BeNiAl3BO8 (space group Pmc21) by r2SCAN+U => computed minimum vertical gap between the valence and conduction bands 4.76 eV
Ho3PON4 (space group No. 140) by HSE06 (remark: 4f levels left out) => computed minimum vertical gap between the valence and conduction bands 3.01 eV
Sr2ZrTiO6 (space group P21/c) by HSE06 => computed minimum vertical gap between the valence and conduction bands 4.26 eV, computed band gap including spin-orbit coupling 4.24 eV
Tl2VF7 (space group Fd-3m) by HSE06 => computed minimum vertical gap between the valence and conduction bands 2.10 eV
Y2V2O7 (space group Fd-3m) by r2SCAN+U => computed minimum vertical gap between the valence and conduction bands 0.65 eV
CuSc5O8 (space group No. 5) by HSE06 => computed minimum vertical gap between the valence and conduction bands 3.96 eV, ρ 4.23 g/cm³, decomposition energy (negative if stable) 87 meV atom⁻¹
RbAlTe2 (space group No. 140) by HSE06 => computed minimum vertical gap between the valence and conduction bands 2.74 eV, computed band gap including spin-orbit coupling 2.35 eV
K3VS4 (space group No. 62) by HSE06 => computed minimum vertical gap between the valence and conduction bands 2.60 eV
AgZnInTe3 (space group No. 8) by HSE06 => computed minimum vertical gap between the valence and conduction bands 1.01 eV
Mg2MnFe2H10 (space group P1) by HSE06 => computed minimum vertical gap between the valence and conduction bands 3.30 eV
LaBi2O4Cl (space group No. 123) by HSE06 => computed minimum vertical gap between the valence and conduction bands 2.76 eV; vs observed: LaBi2O4Cl (P21/c): band gap = 2.79 eV (powder, optical absorption edge)
Sr3LaZnRuO8 (space group No. 38) by HSE06 => computed minimum vertical gap between the valence and conduction bands 2.64 eV